Calculations on Zn_Al in NbRu3Al2 [P4/mmm, no. 123] (substituted fraction x = 1/8) with r²SCAN+D3(BJ) yield a density of states within about 0.4 eV of the Fermi level of 0.445 states/eV per atom. Calculations on Pd8Au2Te [C2/m] with HSE12s yield a density of states within about 0.4 eV of the Fermi level of 0.448 states/eV per atom. Calculations on Ta6C3N [R3, no. 146] with HSE06 yield a density of states within about 0.4 eV of the Fermi level of 0.325 states/eV per atom. With r²SCAN, we obtain for SrFeGa4 [Pmma, no. 51] a density of states within about 0.4 eV of the Fermi level of 0.401 states/eV per atom, a spin polarisation near the Fermi level of -34.67 % and a largest spin moment on one atom of 1.920 μB. Calculations on C_N in Zr3GaN2 [P63/mmc, no. 194] (substituted fraction x = 1/12) with SOGGA yield a density of states within about 0.4 eV of the Fermi level of 0.442 states/eV per atom. With BLYP, we obtain for MnTe2 [Pa-3] a density of states within about 0.4 eV of the Fermi level of 0.818 states/eV per atom, a spin polarisation near the Fermi level of -71.29 % and a largest spin moment on one atom of 1.286 μB. As measured, it has an ordered moment of 4.28 μB (for Mn, at 4 K). Calculations on CaNb2Ru3 [P4/mmm, no. 123] with LDA yield a density of states within about 0.4 eV of the Fermi level of 0.676 states/eV per atom. With HSE06, we obtain for neutral Ni_Mg in MgNiSi [P4/nmm, no. 129] (supercell of 48 atoms) a density of states within about 0.4 eV of the Fermi level of 0.392 states/eV per atom. Calculations on a neutral Ni vacancy in Fe2CoNi [Cm] (36-atom cell) with PBEsol yield a density of states within about 0.4 eV of the Fermi level of 1.377 states/eV per atom, a spin polarisation near the Fermi level of -29.20 %, a net spin moment of the cell of 62.86 μB and a largest spin moment on one atom of 2.512 μB. With r²SCAN, we obtain for Co_Ru in Mg2RuGa [P63/mmc, no. 194] (substituted fraction x = 1/8) a density of states within about 0.4 eV of the Fermi level of 0.537 states/eV per atom. With HSE06, we obtain for Ta3Se4 [P63/m, no. 176] a density of states within about 0.4 eV of the Fermi level of 0.247 states/eV per atom. With HSE06, we obtain for Ru3Co3Ni2Al4 [P2/m, no. 10] a density of states within about 0.4 eV of the Fermi level of 0.369 states/eV per atom, a spin polarisation near the Fermi level of -11.11 % and a largest spin moment on one atom of 1.731 μB. With GAM, we obtain for Fe6Co2PdPtNi2 [Cm, no. 8] a density of states within about 0.4 eV of the Fermi level of 0.886 states/eV per atom, a spin polarisation near the Fermi level of -70.36 % and a largest spin moment on one atom of 2.951 μB. With LDA, we obtain for a neutral Cu vacancy (site 3 of 3) in Ti4Cu3Al [P4mm] (32-atom cell) a density of states within about 0.4 eV of the Fermi level of 0.630 states/eV per atom. With vdW-DF2, we obtain for Mn_Co (site 1 of 2) in BaCoO3 [R-3m, no. 166] (substituted fraction x = 1/6) a density of states within about 0.4 eV of the Fermi level of 0.522 states/eV per atom, a spin polarisation near the Fermi level of -58.33 %, a net spin moment of the cell of 7.993 μB and a largest spin moment on one atom of 2.442 μB. With PBEsol, we obtain for Bi substituting for Sc in ScZr3O [Pm-3m] (1 in 8) a density of states within about 0.4 eV of the Fermi level of 0.987 states/eV per atom. Calculations on Sc10C2NCl15 [P1] with r²SCAN yield a density of states within about 0.4 eV of the Fermi level of 0.361 states/eV per atom. Calculations on Li_Au in Y3Au2Al7 [R-3m, no. 166] (with 25% lithium) with r²SCAN yield a density of states within about 0.4 eV of the Fermi level of 0.351 states/eV per atom. With PBEsol, we obtain for Pt substituting for Ni in Rh3Ni [Pm-3m] (1 in 8) a density of states within about 0.4 eV of the Fermi level of 1.501 states/eV per atom, a spin polarisation near the Fermi level of -4.02 % and a largest spin moment on one atom of 0.835 μB. With LDA, we obtain for TiNi2Al5 [I4/mmm, no. 139] a density of states within about 0.4 eV of the Fermi level of 0.338 states/eV per atom. Calculations on Cd_Ag (next to 8 Ag, 2 Al and 2 In) in ordered Ag3In0.5Al0.5 [P4/mmm, no. 123] (substituted fraction x = 1/24) with OFR2 yield a density of states within about 0.4 eV of the Fermi level of 0.293 states/eV per atom. With r²SCAN, we obtain for neutral W_Rh (site 2 of 2) in ordered W0.5Mo0.5Rh [Pmm2, no. 25] (supercell of 32 atoms) a density of states within about 0.4 eV of the Fermi level of 0.778 states/eV per atom. With rVV10, we obtain for neutral Va_S (site 1 of 5) in TiPt4S10 [P-3m1, no. 164] (supercell of 45 atoms) a density of states within about 0.4 eV of the Fermi level of 0.237 states/eV per atom. With optB88-vdW, we obtain for LuScAg4O8 [I-4, no. 82] a density of states within about 0.4 eV of the Fermi level of 0.520 states/eV per atom. Calculations on IrAl3 [Pnma, no. 62] with sX-LDA yield a density of states within about 0.4 eV of the Fermi level of 0.233 states/eV per atom. With HSE06+D3(BJ), we obtain for Hf2ZrTaSe8 [Pm, no. 6] a density of states within about 0.4 eV of the Fermi level of 0.200 states/eV per atom. Calculations on TiZrO [P3m1] with BEEF-vdW yield a density of states within about 0.4 eV of the Fermi level of 0.440 states/eV per atom. Calculations on a neutral Al-on-Lu antisite in LuCuAl [P31m] (27-atom cell) with HSEsol yield a density of states within about 0.4 eV of the Fermi level of 0.389 states/eV per atom. With r²SCAN, we obtain for neutral N_i in Cr3NbTi2N6 [P3m1, no. 156] (supercell of 48 atoms) a density of states within about 0.4 eV of the Fermi level of 0.235 states/eV per atom, a spin polarisation near the Fermi level of -38.79 %, a net spin moment of the cell of 29.52 μB and a largest spin moment on one atom of 2.488 μB. With PBEsol, we obtain for Sc_Ti in L12 TiRh3 (substituted fraction x = 1/8) a density of states within about 0.4 eV of the Fermi level of 0.902 states/eV per atom. Calculations on S_As in In3AlN3As [P3m1, no. 156] (substituted fraction x = 1/4) with HSE06 yield a density of states within about 0.4 eV of the Fermi level of 0.043 states/eV per atom. Calculations on C_N in W2N [P63/mmc, no. 194] (substituted fraction x = 1/8) with r²SCAN yield a density of states within about 0.4 eV of the Fermi level of 0.489 states/eV per atom.